Task: estimate the rVV10 result for C10H12Cl2AgN4O2 (space group P-1).
Answer: volume 10.4 Å³/atom

Q: What does GGA-PBEsol give for Ti9Mn3CN2 (space group P-3m1)?
A: The volume is 13.5 Å³/atom.

Task: estimate the r²SCAN result for BaPd2Si (space group Pmmn).
Answer: volume 22.9 Å³/atom

Q: What does PET-OMat-S (machine-learned potential) give for Ba2WCuO6 (space group I4/mmm)?
A: The volume is 14.1 Å³/atom.
Experimentally, Ba2WCuO6 (I4/m) has a volume of 13.37 Å³/atom (diffraction).

Q: What does r²SCAN give for Sn2CdZnSe4 (space group I-42m)?
A: The volume is 31.3 Å³/atom.

Q: What does SevenNet-l3i5 (machine-learned potential) give for BaLaFe4O7 (space group I-4)?
A: The volume is 15.3 Å³/atom.

Q: What does MACE-MPA-0+D3(BJ) (machine-learned potential) give for Ga2Al2BAs5 (space group P1) (P1 ordering, 63% unlike pairs)?
A: The volume is 20.9 Å³/atom.

Q: What does r²SCAN give for In4N2PAs (space group Pmm2)?
A: The volume is 20.8 Å³/atom.